Computed values

1. pyrite-type MnTe2: PET-OMATPES (a learned potential that was trained on r2SCAN), at its own relaxed structure and not DFT's volume per atom 28.6 Å3/atom [lab value: volume 27.89 Å³/atom (diffraction)]
2. Zr2Ag [I4/mmm]: SCAN volume per atom 21.2 Å3/atom [lab value: volume 21.08 Å³/atom (diffraction)]
3. Re2O7 [P212121]: HSEsol computed minimum direct band gap 4.34 eV
4. defect chalcopyrite CdGa2S4 [I-4]: optB86b-vdW lattice parameter along the a axis 5.550 angstrom, c 10.239 angstrom [lab value: a = 5.577, c = 10.08 Å (thiogallate)]
5. RTA (RbTiO(AsO4)): r2SCAN0 volume per atom 14.7 Å3/atom [lab value: volume 14.78 Å³/atom (10 K, diffraction)]
6. C15 LaRh2 [Fd-3m]: PET-MAD (a learned potential that was trained on r2SCAN), at its own relaxed structure and not DFT's volume per atom 18.8 Å3/atom [lab value: volume 18.49 Å³/atom (diffraction)]
7. Cs2CdGe3Se8 [P212121]: PBE0 lattice parameter along the a axis 7.835 angstrom, unit-cell parameter b 13.736 angstrom, c 17.970 angstrom [lab value: a = 7.705, b = 12.682, c = 17.821 Å (293 K, diffraction, on the paper's own axes)]
8. BaGa4Se7 [Pc], on the r2SCAN+rVV10 structure: PBE0 computed E_g 3.25 eV [lab value: band gap 2.91 eV (80 K)]